Computed values

[DFT-r2SCAN] Mg2MnWO6 [No. 14]: bulk modulus K = 140 GPa
[DFT-r2SCAN] LaMgNi8B2(21-30) slab [No. 191], spin polarisation off: surface energy = 2.14 J/m²
[DFT-HSE06] SbSiTe3 [No. 148]: ΔEf = -0.15 eV per atom
[DFT-r2SCAN] CaGaP(210) slab [No. 62]: work function Φ = 3.54 eV
[band alignment (HSE06, as a correction to r²SCAN+rVV10)] CdAlAsSe(11-20) slab [No. 160]: height of the HSE06 conduction band edge above the water reduction level at pH 7 = 0.26 eV, HSE06 driving force for water oxidation at pH 7 = 0.67 eV, HSE06 limiting driving force for water splitting at pH 7 on the most stable surface = 0.26 eV
[DFT-r2SCAN] ZrZnAl2 [No. 123]: density = 5.23 g/cm^3, energy relative to the most stable decomposition products = -15 meV per atom, E_coh per atom = 4.10 eV per atom, density of states at the Fermi level = 0.23 per eV per atom
[r²SCAN+rVV10] Bi3InTe6(40-1) slab [No. 8]: surface energy = 0.36 J/m²
[r²SCAN+rVV10] Li2Si [No. 166], temperature: 1300, phases: crystal: volume of the crystal at 1300 K from ab initio molecular dynamics = 18.55 Å³ per atom
[DFT-r2SCAN] AgAlSi3O8 [P-1]: calculated energy band gap = 3.47 eV
[HSE06 with spin-orbit coupling] Tl4PbSe3 [No. 140]: SOC-induced band gap narrowing (HSE06) = 0.07 eV
[HSE06, as a correction to r²SCAN+rVV10] brownmillerite C2A(010) slab: HSE06 ionization potential = 7.14 eV, E_vac − EC (HSE06) = 1.81 eV
[DFT-HSE06] orthorhombic perovskite yttrium indate: calculated energy band gap = 4.30 eV; vs experiment: YInO3 (P63cm): band gap 3.8 eV (powder, diffuse reflectance edge)
[r²SCAN+rVV10] La3AlSn3 [No. 12] (remark: the magnetic order is undecided): max. atomic moment = 0.12 Bohr magnetons, μ0M = 0.03 T, unsigned degree of spin polarisation at EF = 3 %
[evGW0] TlCl2 [No. 88]: calculated energy band gap = 4.44 eV
[r²SCAN+rVV10] SrIn2Se2S2 [No. 70]: calculated energy band gap = 2.31 eV
[r²SCAN+rVV10] gadolinium tritelluride [No. 63]: bulk modulus K = 46 GPa
[the study of a defect in HSE06 (on r²SCAN's structures)] Ba2Ti3Nb4O18 [No. 14], F_O defect: HSE06 energy separation between the deepest defect level and the nearest band edge = 0.23 eV, HSE06 donor transition level of the dopant below the conduction-band minimum = 0.23 eV
[r²SCAN0] Y8Sc7MoO24 [No. 2]: density = 5.17 g/cm^3, energy relative to the most stable decomposition products = 17 meV per atom
[DFT-r2SCAN] ordered Mg0.25Zn0.75Te(100) slab [No. 215] (remark: on (100), nearest to Te and Zn): r2SCAN activation energy for H2 dissociation from the gas phase = 1.289 eV, dissociative chemisorption energy of H2 with fragments on neighbouring sites at the r²SCAN level = 0.94 eV, r2SCAN transition-state energy for H2 dissociation = 1.29 eV
[DFT-r2SCAN] potassium monophosphide [No. 19]: magnetic moment per atom = 0.00 Bohr magnetons per atom
[DFT-r2SCAN] Hf5Ge4 [No. 62], Br_i defect: binding energy Eb of one inserted Br atom = -3.65 eV, ΔV_rel(Br_i) = 24.9 Å3, change in total magnetic moment of the cell on adding one Br atom = 0.00 Bohr magnetons
[DFT-r2SCAN] ordered MgSiAs1.5P0.5 [No. 5]: bulk modulus K = 69 GPa
[DFT-r2SCAN] hexagonal lutetium disilicide: ΔEf = -0.43 eV per atom
[G0W0@r²SCAN, before the exciton] Mo2Te3Se [P3m1]: calculated G0W0 band gap without excitonic effects = 0.94 eV